First-principles data

r2SCAN gives Sr2Zn5Si3 (112) (space group P4mm, tetragonal) (remark: on the Si side of (112), N next to Sr and Zn, H to Si) a DFT-r2SCAN energy of side-by-side NH3 dissociation products of -0.92 eV.
r2SCAN predicts that MnFeGa2 (space group Pmmm) has a bulk modulus K of 121 GPa.
HSE06 gives AgMg2GaS4 (space group Pmn21) a volume of 22 Å³ per atom.
r2SCAN predicts that K3Tb(PO4)2 (space group P2_1/m, monoclinic) (remark: 4f moments left out) has a magnetization M of 0.0 Bohr magnetons per atom.
r2SCANh predicts that Sc16W15N48Te (space group R3, rhombohedral) has a calculated band gap E_g of 2.4 eV.
r2SCAN gives tantalum (310) (space group Im-3m, cubic) a workfunction of 3.8 eV. Experiment gives Ta (bcc, Im-3m) a work function of 4.1 eV (average apparent electron work function).
G0W0 from r2SCAN gives Ca2Ge3O8 (space group C2/m, monoclinic) (start: r²SCAN) a smallest direct energy gap from single-shot GW with r²SCAN orbitals and eigenvalues of 6.30 eV and a r2SCAN-based G0W0 direct–fundamental gap difference of 0.34 eV.
OFR2 predicts that TiNiP (space group Pnma, orthorhombic) has a magnetization M of 0.0 Bohr magnetons per atom.
HSE06 predicts that H10B2N2 (space group Pc) has a calculated E_g^dir of 7.54 eV.
PBEsol predicts that A15 Mo3Ir has a bulk modulus K of 306 GPa.
r2SCAN gives M-erbium tantalate (remark: 4f moments left out) a magnetization M of 0.0 Bohr magnetons per atom.
r2SCAN+rVV10 predicts that Y4In2O (space group I4/mmm, tetragonal) has a magnetization M of 0.0 Bohr magnetons per atom.
r2SCAN+rVV10 gives ordered ZnTe0.75Se0.25 (210) (space group P-43m, cubic) a specific surface energy of 0.7 J/m².
r2SCAN predicts that B2 ruthenium aluminide has a bulk modulus K of 222 GPa. In experiments on RuAl (Pm-3m), the bulk modulus is 208 GPa.
the study of adsorption in HSE06+D4 (starting from r2SCAN's structures) predicts that Ti4GaC2 (130) (space group Cmcm, orthorhombic) has a HSE06-D4 E_ad of H of -1.28 eV, a HSE06-D4 E_ad of N of -2.69 eV and a difference in adsorption energies ΔE_ads(H) − ΔE_ads(N) from D4-corrected HSE06 of 1.41 eV.
r2SCAN predicts that SrCd3O4 (space group Cmmm) has a formation energy from the elements of -1.7 eV/atom.
HSE06 gives cadmium orthosilicate (space group Pnma, orthorhombic) a calculated band gap E_g of 3.4 eV.
HSE06 predicts that ordered Sr0.5Ca0.5Ga2O4 (space group Imm2, orthorhombic) has a magnetization M of 0.0 Bohr magnetons per atom.
r2SCAN+rVV10 predicts that Ba3Bi5 (space group Cmcm, orthorhombic) has a density ρ of 8.06 g/cm³, an E_hull (compound itself excluded from the hull) of 105 meV atom⁻¹, an E_coh of 3.22 eV/atom and an electronic density of states at the Fermi level N(E_F) of 0.58 per eV per atom.
learned potential, on a structure that it relaxed and DFT didn't gives D03 triiron aluminide (110) (slab: large) a N adsorption energy from a machine-learned potential (geometry optimized with that potential, not DFT) of -0.94 eV, an O adsorption energy from a machine-learned potential (geometry optimized with that potential, not DFT) of -0.94 eV and an E_ads(N) − E_ads(O) from an MLIP (MLIP-relaxed structure, no DFT relaxation) of 0.001 eV.
HSE06 gives pyrochlore lutetium titanate a calculated E_g^dir of 4.36 eV and a calculated fundamental gap including spin–orbit effects of 4.32 eV.
r2SCAN predicts that potassium zirconate (space group Pnma, orthorhombic) has a formation energy from the elements of -2.7 eV/atom.
QSGW gives Ga2SiSe (space group I-42d, tetragonal) a calculated band gap E_g of 2.1 eV.
HSE06 gives Tb(SeO3)F (space group P2_1/m, monoclinic) an electronic dielectric constant of 2.69, a lowest zone-centre optical mode frequency of 46 1/cm and a frequency of the highest optical mode at the Γ point (LO–TO splitting included) of 932 1/cm.
r2SCAN for the defects, against the other code's G0W0 band edges gives AuInO2 (space group R-3m, rhombohedral) a p-type pinning energy E_pin(p) − E_VBM(G₀W₀) of -0.42 eV and an n-type dopability limit E_C − E_F (E_C from one-shot GW) of -0.27 eV.
r2SCAN predicts that Ba8HfSn7O24 (space group I4/mmm, tetragonal) has a magnetization M of 0.0 Bohr magnetons per atom.
r2SCAN gives LaMg4Cu (space group P-62m) a density ρ of 3.57 g/cm³, an E_hull (compound itself excluded from the hull) of 11 meV atom⁻¹, an E_coh of 2.57 eV/atom and an electronic density of states at the Fermi level N(E_F) of 0.64 per eV per atom.
r2SCAN+U gives rhombohedral iron(III) fluoride a bulk modulus K of 25 GPa. When it is measured, the bulk modulus is 12 GPa (powder, high-pressure energy-dispersive X-ray diffraction).
HSE06 predicts that TlLaMo2O8 (space group I-4, tetragonal) has a magnetization M of 0.0 Bohr magnetons per atom.
r2SCAN predicts that Dy2Fe14Al3 (space group R-3m) has a volume of 14 Å³ per atom.
r2SCAN gives YNiGe (201) (space group Pnma, orthorhombic) (spin-restricted) a workfunction of 3.4 eV.
r2SCAN predicts that Ag2Zn(CO3)2 (space group R-3, rhombohedral) has a magnetization M of 0.0 Bohr magnetons per atom.